Computed values

Q: What does optPBE-vdW give for Zr(Hf) (site 1 of 2) in MgHf4Se8 [R-3m] (1 in every 8 substituted)?
A: The density of states within about 0.4 eV of the Fermi energy is 0.349 states/eV per atom.

Q: What does HISS+SOC give for a (010)-oriented surface of BeCdHgTe3 [Cm] (slab thickness = 8.7 Å)?
A: The calculated E_gap is 2.32 eV.

Task: estimate the r²SCAN+D3(BJ) result for Pd3Nb6S16Br2 [Cm] (dopants close together).
Answer: density of states within about 0.4 eV of the Fermi energy 0.212 states/eV per atom

Q: What does r²SCAN give for O(N) (site 2 of 2) in Ga7N2P2As3 [P1] (1 in every 4 substituted) (remark: doubtful)?
A: The substitutional energy is -1.80 eV.

Task: estimate the vdW-DF3-opt2 result for the (0001) surface of Ta2Nb5 [R-3m] (6.6 Å film).
Answer: density of states within about 0.2 eV of the Fermi energy 1.094 states/eV per atom

Task: estimate the LDA result for Mo2RuCu [P4mm].
Answer: density of states within about 0.2 eV of the Fermi energy 1.050 states/eV per atom and Fermi velocity averaged over the Fermi surface 2.531 10⁵ m/s

Task: estimate the PBEsol+DMFT result for Nb(Ti) (next to 3 C and 3 N) in Ti2Mo2CN3 [P3m1] (1 in every 8 substituted).
Answer: largest screened d-shell local moment in the paramagnetic phase 0.192 Bohr magnetons and instantaneous d-shell moment (maximum over sites) 1.692 Bohr magnetons

Q: What does BLYP give for Ru(Ti) in cubic TiF3 (1 in every 8 substituted) (remark: doubtful: it includes the strain energy of another functional's geometry)?
A: The substitutional energy is 6.61 eV.

Q: What does LDA give for HfSnS2Se2 [P-3m1]?
A: The calculated highest occupied to lowest unoccupied eigenvalue gap is 0.027 eV.

Task: estimate the AM05 result for a (010) film of Sr3Al2Ge2 (about 7 Å thick, with Sn for the outermost Al).
Answer: work function Φ 2.30 eV

Task: estimate the PBEsol result for Mn6WCr [Amm2].
Answer: unit cell dimension a 4.001 Å, cell length b 5.681 Å, c 8.032 Å, crystallographic density Dx 10.29 g/cm^3, mean NN distance 2.409 Å and average bond length from Cr to its 14 closest atoms 2.623 Å

Q: What does sX-LDA give for a neutral Zn interstitial in Zn4SSe3 [P-43m] (32-atom cell)?
A: The calculated maximum bandgap in the neighbourhood of the Fermi energy is 1.690 eV and the calculated highest occupied to lowest unoccupied eigenvalue gap is 0.000 eV.

Task: estimate the PBEsol result for CsCeCuS3 [Cmcm].
Answer: unit cell dimension a 3.999 Å, cell length b 15.06 Å and c 10.31 Å
Experiment gives it a = 4.024, b = 15.154, c = 10.353 Å (single crystal, 173 K, single-crystal X-ray diffraction, on the paper's own axes).

Task: estimate the r²SCAN result for FeCuAl [P4/nmm].
Answer: formation energy from the elements -0.21 eV/atom

Q: What does MS-B86bl give for a free-standing 2D crystal of MnS2?
A: The CBM depth below vacuum is 5.34 eV.

Task: estimate the PET-OMat-S (machine-learned potential) result for BaMgS2 [Pmmn].
Answer: GH 26.10 GPa, isotropic Young's modulus in the Voigt–Reuss–Hill (VRH) scheme 66.39 GPa, Poisson's ratio (Hill) 0.272, aggregate compressional wave velocity VP 4.803 km s⁻¹, transverse elastic wave velocity in the polycrystal 2.688 km s⁻¹ and Debye characteristic temperature from elastic data 300.9 K